First-principles data

CaV$_4$O$_8$ (C2/m, No. 12), element: O, face: (0 0 1); r2SCAN+U; surface oxygen vacancy formation energy 4.30 eV
Tl$_4$Au$_6$Se$_5$ (P31m, No. 157), neutral $\mathrm{Va_{Se}}$; r2SCAN; vacancy-induced change in total magnetic moment 0.00 μ_B
EuGe2-type CaSi$_2$ (P-3m1, No. 164), (01-11) facet; r2SCAN+rVV10; surface energy per unit area 0.82 J/m²
Ti$_3$Nb$_2$C$_4$ (C2/m, No. 12), (40-1) facet; r2SCAN; surface energy per unit area 2.13 J/m²
Mg$_7$InV$_8$O$_{16}$ (P-1, No. 2); HSE06; cell volume per atom 9.9 Å³/atom
Ni$_5$S$_8$ (F-43m, No. 216), (211) facet, no spin; r2SCAN+rVV10; surface energy per unit area 0.80 J/m²
Ba$_4$Nb$_3$O$_{10}$ (I4/mmm, No. 139), (001) facet; the study of adsorption in HSE06 (starting from r2SCAN's structures); energy of hydrogen adsorption with the Heyd–Scuseria–Ernzerhof (HSE06) functional -0.124 eV
Mo$_3$B$_2$ (P4/mbm, No. 127), (201) facet; the study of adsorption in HSE06 (starting from r2SCAN's structures); energy of hydrogen adsorption with the Heyd–Scuseria–Ernzerhof (HSE06) functional -0.888 eV
Li4Co3Ti3Nb2O16 (Cm); HSE06; computed energy band gap 2.78 eV
TiRh$_2$Cu (P4/mmm, No. 123), (111) facet; RPA, on RPBE's structures; adsorption energy of CO in the random phase approximation -1.77 eV
SrPd$_3$In$_2$ (P6/mmm, No. 191), (10-11) facet; r2SCAN+rVV10; surface energy per unit area 1.32 J/m²
Zr$_6$Rh$_7$Al$_{16}$ (Fm-3m, No. 225); r2SCAN (remark: the magnetic order is undecided); total magnetic moment per atom 0.08 μB per atom
TbCd$_3$ (P6$_3$/mmc, No. 194), (10-10) facet; r2SCAN; WF 4.04 eV
BeSiAsP (Cc, No. 9); r2SCANh; total magnetic moment per atom 0.00 μB per atom
orthorhombic BaCu$_2$S$_2$; a search for surface states (r2SCAN+rVV10) (remark: may differ on a face or cut of like energy); computed energy depth to which empty surface states extend into the bandgap 0.00 eV; computed extent of occupied surface states into the band gap 0.00 eV; computed total extent of surface states into the band gap 0.00 eV
Ag$_2$Zn$_3$F$_8$ (C2/m, No. 12), $\mathrm{Al_{Zn}}$; a hydrogen-like model (on r2SCAN's band mass) (remark: a hydrogen-like estimate); HSE06 donor ionization energy 0.12 eV; deepest defect transition level measured from the nearer of the VBM and CBM (HSE06) 0.12 eV
SrZnCl$_4$ (I4$_1$/a, No. 88); HSE06; computed energy band gap 5.89 eV
ScC (Pnma); r2SCAN; computed energy band gap 0.00 eV; vs measured: ScC (Fm-3m): band gap = 0 eV (a metal, no gap)
ZrZn (Pm-3m); r2SCAN; cell volume per atom 18.4 Å³/atom; vs measured: volume = 18.56 Å³/atom (diffraction)
Nb$_4$Ru (R-3m, No. 166), (01-15) facet; r2SCAN; surface energy per unit area 2.50 J/m²
La$_5$Si$_3$ (C2/m, No. 12), (021) facet; r2SCAN; surface energy per unit area 0.86 J/m²
SrCu2Ge2 (I4/mmm), (112) surface; r2SCAN; surface energy per unit area 0.95 J/m²
GaSiO$_3$ (P-31m, No. 162), (10-11) facet; G0W0 from r2SCAN, with the vacuum from r2SCAN (remark: about 0.7 eV less on a face of like energy); G0W0 electron affinity of the most stable surface 1.94 eV; G0W0 ionization potential of the most stable surface 8.57 eV
Pd$_{20}$Hg$_3$P$_6$ (Fm-3m, No. 225), (111) facet, slab: large; r2SCAN; ΔE_H* (r2SCAN) -0.24 eV; ΔE_S* (r2SCAN) -0.763 eV; r²SCAN adsorption energy difference ΔE_H* − ΔE_S* 0.52 eV
Ba$_4$Si$_2$O (P2$_1$/m, No. 11); r2SCAN; total magnetic moment per atom 0.00 μB per atom
Cu2NiTeO6 (Ibca); r2SCAN+U; total magnetic moment per atom 0.00 μB per atom
Zr2ZnAs (Amm2); r2SCAN; bulk modulus B 129 GPa
Ca$_3$AgV$_4$(PO$_4$)$_8$ (C2/m, No. 12); r2SCAN+U; enthalpy of formation -2.60 eV per atom
TaPt$_3$ (Pmmn, No. 59); r2SCAN; bulk modulus B 284 GPa
BePt$_{17}$O$_{36}$ (P-3m1, No. 164); optB86b-vdW; total magnetic moment per atom 0.00 μB per atom
Ru$_2$Be$_2$Al (I4/mmm, No. 139); r2SCAN (remark: the magnetic order is undecided); highest magnetic moment on any atom 0.15 μ_B; saturation magnetic polarisation J$_s$ 0.00 T; magnitude of the spin polarisation P at the Fermi energy 0.00 %; energy gain of the FM state over the most stable alternative spin configuration -1 meV per magnetic atom
spinel ZnGa2O4 (Fd-3m); QSGW with the vertex; quasiparticle band gap from QSGW including vertex corrections 5.98 eV; minimum direct band gap from QSGW with vertex corrections 6.18 eV